When NiPdFe3Mn3 (Cmcm, no. 63) (P = 3 GPa) is calculated with DFT (PBEsol), the electronic density of states near the Fermi level (within about 0.4 eV) is 1.148 states/eV per atom, the spin polarisation near the Fermi level is 15.14 % and the maximum atom-resolved spin moment is 2.881 μ_B.

We ran DFT (r2SCAN) on Ag3MnSe4 (I-42m, no. 121) (ferromagnetic) and found that its electronic density of states near the Fermi level (within about 0.4 eV) is 0.490 states/eV per atom, its spin polarisation near the Fermi level is 49.52 % and its maximum atom-resolved spin moment is 3.080 μ_B.

We ran vdW-DF2 on Ni4Au2CuAgPb8 (C2/m) and found that its electronic density of states near the Fermi level (within about 0.4 eV) is 0.574 states/eV per atom.

When Ni8Co4Fe (C2/m, no. 12) (P = 4 GPa) is calculated with DFT (r2SCAN), the electronic density of states near the Fermi level (within about 0.4 eV) is 0.872 states/eV per atom, the spin polarisation near the Fermi level is -67.93 % and the maximum atom-resolved spin moment is 2.999 μ_B.

We ran DFT (PBEsol) on V5Ni (P63/mmc) (+5.4% shear strain between [1-100] and [0001]) and found that its electronic density of states near the Fermi level (within about 0.4 eV) is 1.188 states/eV per atom, its energy difference ΔE with respect to the unstrained lattice is 8.236 meV/atom and its shear stress τ is 3.863 GPa.

When Mo2WTaSe8 (P-6m2, no. 187) (ε_biax = +3% in the (0001) plane) is calculated with DFT-LDA, the electronic density of states near the Fermi level (within about 0.4 eV) is 0.211 states/eV per atom.

When Sn3Ag2Au (P6_3/mmc, no. 194) (lattice parameters set to AuCu2Sn3 values) is calculated with DFT (r2SCAN), the electronic density of states near the Fermi level (within about 0.4 eV) is 0.294 states/eV per atom.

When CuGeO3 (P21/c) is calculated with BEEF-vdW, the electronic density of states near the Fermi level (within about 0.4 eV) is 0.461 states/eV per atom.

When Y2C3 (I-43d) (at 16 GPa) is calculated with revTPSS, the electronic density of states near the Fermi level (within about 0.4 eV) is 0.331 states/eV per atom.

When Mo2TiWO8 (Cm, no. 8) is calculated with DFT (r2SCAN), the electronic density of states near the Fermi level (within about 0.4 eV) is 0.346 states/eV per atom.

When FeCoPt (Pnma) (on the lattice of FeCoNi) is calculated with DFT (PBEsol), the electronic density of states near the Fermi level (within about 0.4 eV) is 1.359 states/eV per atom, the spin polarisation near the Fermi level is 30.44 %, the Hill-averaged shear modulus G_H is 137.0 GPa, the aggregate Young's modulus Y (VRH) is 368.8 GPa, the maximum atom-resolved spin moment is 1.862 μ_B and the Poisson's ratio ν_H in the Hill approximation is 0.346.

We ran DFT (PBEsol) on AuNi2Pd9 (P4/mmm, no. 123) (P = 9 GPa) and found that its electronic density of states near the Fermi level (within about 0.4 eV) is 1.452 states/eV per atom, its spin polarisation near the Fermi level is -30.38 %, its maximum atom-resolved spin moment is 0.794 μ_B, its MAE (positive for easy axis) is 0.001 meV/atom, its K_MCA (> 0 for an easy axis) is 0.016 MJ/m³ and its atomic orbital magnetic moment (most magnetic element) is 0.097 μ_B.

We ran MVS on Cu4MgCaO6 (Pmm2, no. 25) and found that its electronic density of states near the Fermi level (within about 0.4 eV) is 0.319 states/eV per atom.

When Co5MoTa6 (Immm, no. 71) is calculated with mBEEF (remark: not the ground state), the electronic density of states near the Fermi level (within about 0.4 eV) is 0.509 states/eV per atom, the spin polarisation near the Fermi level is 39.34 % and the maximum atom-resolved spin moment is 1.683 μ_B.

We ran OFR2 on In4Cu9 (P-43m, no. 215) and found that its electronic density of states near the Fermi level (within about 0.4 eV) is 0.192 states/eV per atom.

We ran hybrid DFT (HSE06) on Co4SiGe (Pmc2_1, no. 26) (remark: doubtful: the cell isn't fully relaxed) and found that its electronic density of states near the Fermi level (within about 0.4 eV) is 0.251 states/eV per atom, its spin polarisation near the Fermi level is -15.60 % and its maximum atom-resolved spin moment is 1.816 μ_B.

When RhW (Pmma, no. 51) is calculated with optB88-vdW, the electronic density of states near the Fermi level (within about 0.4 eV) is 0.615 states/eV per atom.

We ran DFT-LDA on AlTi3N2 MAX phase and found that its electronic density of states near the Fermi level (within about 0.4 eV) is 0.468 states/eV per atom.

We ran DFT (PBEsol) on WGeO4 (P-421m) and found that its electronic density of states near the Fermi level (within about 0.4 eV) is 0.394 states/eV per atom.

We ran hybrid DFT (HSE06) on FeTiN (P4/nmm, no. 129) (↑↑ spin arrangement) and found that its electronic density of states near the Fermi level (within about 0.4 eV) is 0.310 states/eV per atom, its spin polarisation near the Fermi level is -28.06 % and its maximum atom-resolved spin moment is 2.840 μ_B.

We ran HISS on LaMnGe (Pmmn) (spins 90° spiral) and found that its electronic density of states near the Fermi level (within about 0.4 eV) is 0.349 states/eV per atom and its maximum atom-resolved spin moment is 4.007 μ_B. When LaMnGe (P4/nmm) is measured, the ordered moment is 3.58 μB (for Mn, 2 K, neutron powder diffraction).

We ran PBEsol+SOC on NiAlCl6 (C2/m) (+1.5% biaxial strain in the (100) plane) and found that its electronic density of states near the Fermi level (within about 0.4 eV) is 0.343 states/eV per atom, its maximum atom-resolved spin moment is 0.663 μ_B and its maximum absolute site-resolved orbital moment m_orb is 0.037 μ_B.

When Co5Ta (Cmmm, no. 65) (ferromagnetic) is calculated with DFT (r2SCAN), the electronic density of states near the Fermi level (within about 0.4 eV) is 0.730 states/eV per atom, the spin polarisation near the Fermi level is -57.65 % and the maximum atom-resolved spin moment is 1.716 μ_B.

When Pt2MgSi2 (Cmcm, no. 63) is calculated with hybrid DFT (HSE06), the electronic density of states near the Fermi level (within about 0.4 eV) is 0.195 states/eV per atom.